Experimentally, CaCN2 (R-3m) has a volume of 14.54 Å³/atom (diffraction). According to DFT-PBE, CaCN2 (R-3m) has a volume of 14.9 Å³ per atom. According to SevenNet-l3i5 (machine-learned potential), CoGe (P63/mmc) has a volume of 14.0 Å³ per atom. At the DFT-PBEsol level, MgZnSi2O6 (Cm) (+2% uniaxial strain along [010]) shows a volume of 10.3 Å³ per atom. At the MACE-MPA-0 (machine-learned potential) level, CdZnS2 (P3m1) (+3% biaxial strain in the (10-10) plane) shows a volume of 23.9 Å³ per atom. At the PET-OMat-S+D3(BJ) (machine-learned potential) level, Cd2PI (R3m) (biaxial ε∥ = -0.75%, (0001) plane) shows a volume of 30.9 Å³ per atom. According to DFT-PBEsol, IrCu2Al6 intermetallic (P2/m) (16 GPa) has a volume of 14.6 Å³ per atom. At the PET-OMAD-S (machine-learned potential) level, ordered Cd0.5Hg0.5S (P3m1) shows a volume of 25.0 Å³ per atom. At the DFT (LDA) level, CuSnAl intermetallic (Fmmm) shows a volume of 17.0 Å³ per atom.